Calculated properties

- SrCu2Si2 (I4/mmm): r²SCAN V/N 17.2 Å^3/atom; vs measured: volume 17.64 Å³/atom (diffraction)
- orthorhombic CaKBr₃ (Pnma): an optimally tuned hybrid (PBE-based) optimally tuned short-range exact-exchange fraction 51.9 %, ⟨r²⟩ − ⟨r⟩² of the Wannier function used for tuning 1.73 Å²
- BaSm2Se4 (Pnma), (100) surface: r²SCAN+rVV10 γ_surf 0.66 J/m²
- hexagonal La₅Sb₃ (P6₃/mcm), compare: mixture: LDA against the same mixture relaxed again LDA energy relative to the mixture of competing phases 9 meV atom⁻¹
- β-Ga₂O₃: HSE calculated E_g (direct) 4.26 eV, calculated band gap with SOC 4.24 eV; vs measured: smallest direct gap 4.76 eV (β, monoclinic), band gap 4.8 eV (β, 298 K)
- NaZr2(PO4)3 (R-3c): HSE calculated bandgap 6.21 eV
- (321) tetragonal VSbO₄ surface (I4₁md): r²SCAN (remark: may be polar) γ_surf 0.93 J/m²
- Ti3Be2 (P4/mbm), (001) surface: r²SCAN γ_surf 2.14 J/m²
- Zn(IO3)2·2H2O (P-1): r²SCAN+rVV10 enthalpy of formation -0.84 eV atom⁻¹
- (001) orthorhombic Ta₂YN₄ surface (Pnma): r²SCAN γ_surf 1.55 J/m²
- TiNiAs2 (Pnma), (001) surface: r²SCAN F adsorption energy (r2SCAN) -0.812 eV
- (101) orthorhombic GaPd₂Sm surface (Pnma): RPBE ΔE_H (RPBE) -0.39 eV
- orthorhombic Ti₂LiN₃ (Immm): r²SCAN calculated bandgap 0.45 eV
- triclinic Ir₈SnNi₇La₁₆O₄₈ (P-1): r²SCAN+U (remark: the magnetic order is undecided) maximum atomic magnetic moment μ_max 1.68 μB, saturation magnetization 0.05 T, unsigned degree of spin polarisation at E_F 97 %, energetic preference for ferromagnetism over the lowest-lying alternative ordering -4 meV per magnetic atom
- Na3Sn4S8 (C2/m), (001) surface: RPBE (remark: on the Na3SnS3 side of (001), O next to Sn, H to S) RPBE energy barrier for dissociative chemisorption of H₂O(g) 0.29 eV, ΔE‡(H₂O* dissociation, RPBE) 0.67 eV, H₂O dissociation TS energy (RPBE) 0.29 eV, E_ads(dissociated H₂O, adjacent fragments, RPBE) -0.12 eV
- CdIn4P4Se (R3m): r²SCAN+rVV10 enthalpy of formation -0.42 eV atom⁻¹
- monoclinic Mo₂Ca₃O₇ (Cc): r²SCAN+U theoretical density 4.62 g/cc, formation energy with respect to competing phases 10 meV atom⁻¹
- Tb2Hf2O7 (Fd-3m): r²SCAN enthalpy of formation -3.85 eV atom⁻¹
- Cd2ZnTe2Se (Cc): r²SCAN+rVV10 theoretical density 5.75 g/cc, formation energy with respect to competing phases 37 meV atom⁻¹, E_coh 2.59 eV atom⁻¹
- orthorhombic LiNH₃I (Cmc2₁): r²SCAN+rVV10 V/N 15.8 Å^3/atom
- (101) tetragonal NbSmNaKO₅ surface (P4/nmm): r²SCAN γ_surf 0.65 J/m²
- rhombohedral Sb₂SiTe₄ (R-3m): r²SCAN+rVV10 V/N 30.4 Å^3/atom
- stannite Cu2HgSnSe4 (I-42m), interstitial S: the study of a defect (r²SCAN, against HSE06's band edges) defect formation energy E_f (E_F at midgap, most favorable chemical potentials) 1.97 eV, formation energy of the interstitial with the Fermi level at midgap, referenced to the pure element 1.44 eV
- tetragonal Zn₂SeS (P-4m2): r²SCAN theoretical density 4.76 g/cc, formation energy with respect to competing phases 10 meV atom⁻¹, E_coh 3.00 eV atom⁻¹